Simulation summary

According to PBEsol, intermetallic MnFe2Co2 (Fmm2, no. 42) has a formation energy of 0.07 eV atom⁻¹.

At the r2SCAN+D3(BJ) level, CsScH2P2O8 (P2_1/c, no. 14) (+3% strain applied along the [100] axis) shows an average volume per atom of 12.9 Å^3/atom. In experiments on unstrained CsScH2P2O8 (P21/c), the volume is 12.88 Å³/atom (295 K, diffraction).

At the SevenNet-0 (machine-learned potential) level, intermetallic Rh3CuAl4 (P4/mmm, no. 123) shows a bulk modulus K of 168 GPa.

According to DD-RSH-CAM, silica (I4_1/amd, no. 141) (+1% strain applied along the [100] axis) has a calculated smallest valence-to-conduction band gap at the same k-point of 11.81 eV. Measurements on unstrained SiO2 (P42/mnm) find an optical gap of 8.75 eV (single crystal, 290 K, optical absorption threshold).

At the HSE06 level, L10 NiFe (P4/mmm) (+2.25% shear strain between [001] and [110]) shows an electronic DOS in a window of about ±0.2 eV centered on the Fermi energy of 0.440 states/eV per atom, a degree of spin polarisation around E_F of -55.54 % and a largest atomic spin magnetic moment of 3.161 μ_B. When unstrained Fe0.5Ni0.5 (alloy, Fm-3m) is measured, the ordered moment is 2.6 μB (for Fe, neutron diffraction and magnetometry).

At the SevenNet-0 (machine-learned potential) level, Ag2Al2STe3 (P1) (P1 order with 50% unlike pairs) shows an energy relative to the ordered C2 structure of 0.191 meV/atom.

At the PET-OMAD-S (machine-learned potential) level, Mg2Hg2SSe3 (R3m) (+0.75% uniaxial strain along [1-100]) shows a strain energy of 0.172 meV/atom and an axial stress under uniaxial loading (tensile positive) of 0.287 GPa.

According to HSE06, PtSe2O8 (C2/m, no. 12) has a calculated band gap of 3.62 eV.

At the optPBE-vdW level, ordered LaInSe0.5S2.5 (Cm, no. 8) (using the Y2In2SeS5 cell parameters) shows a calculated band gap of 0.75 eV.

According to rev-vdW-DF2, VTe2 (P63mc) (+0.75% biaxial strain in the (0001) plane) has a degree of spin polarisation around E_F of 4.76 %, a largest atomic spin magnetic moment of 0.846 μ_B, a strain energy of 0.558 meV/atom and a mean in-plane stress σ_∥ (positive = tensile) of 0.573 GPa.

According to PET-OMAD-S (machine-learned potential), MgCdS2 (P3m1) (+1% biaxial strain in the (10-10) plane) has an average volume per atom of 23.8 Å^3/atom.

According to PBE0, fluorine (Fmmm, no. 69) (at p = 4 GPa) has a calculated band gap of 6.21 eV.

According to r2SCAN, MgTe2O5 (C2/c, no. 15) has an average volume per atom of 14.2 Å^3/atom. In the lab, MgTe2O5 (Pbcn) shows a volume of 14.44 Å³/atom (295 K, diffraction).

At the PBEsol level, rhombohedral BiFeO3 (R3c) shows a calculated smallest valence-to-conduction band gap at the same k-point of 0.859 eV.

According to HSE06, intermetallic WPtCu (I4mm, no. 107) has a calculated band gap of 0.00 eV.

According to r2SCAN, intermetallic MnNi3Co (I4mm, no. 107) (remark: doubtful: the cells may be in different spin or electronic states, so their differences needn't come from the stated change) has a net spin moment of 1.57 μB per atom.

At the r2SCAN level, hafnium nickel arsenide (Hf4NiAs) (P4/mcc, no. 124) shows a formation energy of -0.59 eV atom⁻¹.

According to LDA, zinc-blende SiGe (F-43m) (-1% uniaxial strain along [001]) has an average electron effective mass of 0.26 m₀.

According to optB86b-vdW, Co2PdGeSi2 (P4/mmm) (at 12 GPa) has an optical reflectance for 589 nm light of 52.29 %, a real part of the complex refractive index at 589 nm of 2.572, a k (589 nm) of 2.967, a real part of the complex refractive index at 193 nm of 2.377 and a k (193 nm) of 2.991.

At the evGW0@r2SCAN level, δ-vanadyl phosphate (+2% strain applied along the [001] axis) shows a calculated band gap of 4.52 eV.

At the HSE03 level, ordered Sr0.5Ca1.5RuGa (Cm, no. 8) (applied [010]–[100] shear of +3.38%) shows an electronic DOS in a window of about ±0.4 eV centered on the Fermi energy of 0.586 states/eV per atom, a strain energy of 1.725 meV/atom and a shear stress τ of 0.541 GPa.

At the optB88-vdW level, orthorhombic GeS (Pnma) (+3.6% shear strain between [100] and [010]) shows an orientationally averaged effective hole mass (harmonic average) of 1.065 m₀. In the lab, unstrained GeS (orthorhombic layered, Pnma) shows a hole mass of 1.59 m_e (along b, 77 K, ARPES).

At the SevenNet-l3i5 (machine-learned potential) level, intermetallic TaNb2 (Cmmm, no. 65) (remark: without LO-TO splitting) shows a top zone-centre optical mode of 190 cm-1.

According to HSE06, intermetallic AgCuAl4 (C2/m, no. 12) has an electronic DOS in a window of about ±0.2 eV centered on the Fermi energy of 0.304 states/eV per atom.

According to PBEsol, Sc2In2N3F3 (C2) has an absorption edge at α = 10 μm⁻¹ of 2.726 eV, an optical reflectance for 589 nm light of 22.91 %, a real part of the complex refractive index at 589 nm of 2.834, a k (589 nm) of 0.081, a real part of the complex refractive index at 193 nm of 1.727 and a k (193 nm) of 1.318.

According to r2SCAN+rVV10, ordered MoOI0.5Cl3.5 (P1, no. 1) (-0.75% isotropic strain within the (100) plane) has a longest O bond length in the first coordination shell of 1.703 angstrom and a lattice strain Δd/d_0 of the (100) planes of 0.261 %.

At the OFR2 level, NaCl-type mercury sulfide shows an average volume per atom of 20.7 Å^3/atom. When HgS (F-43m) is measured, the volume is 25.05 Å³/atom (diffraction).

At the GLLB-SC level, Cs2TlAlCl6 (Fm-3m) shows an average electron effective mass of 0.51 m₀.

According to WC, WMo2Ni2 (I4mm) (-2.4% uniaxial strain along [001]) has an electronic DOS in a window of about ±0.2 eV centered on the Fermi energy of 0.346 states/eV per atom.

According to PET-OMat-S (machine-learned potential), intermetallic MgAu2Ga (Fm-3m, no. 225) has a bulk modulus K of 81 GPa.

According to r2SCAN, barium zinc nitride (Ba2ZnN2) (I4/mmm, no. 139) (remark: doubtful) has a formation energy of -0.64 eV atom⁻¹.

At the rVV10 level, WPtSe2Te2 (P-3m1, no. 164) (remark: without LO-TO splitting) shows a top zone-centre optical mode of 214 cm-1.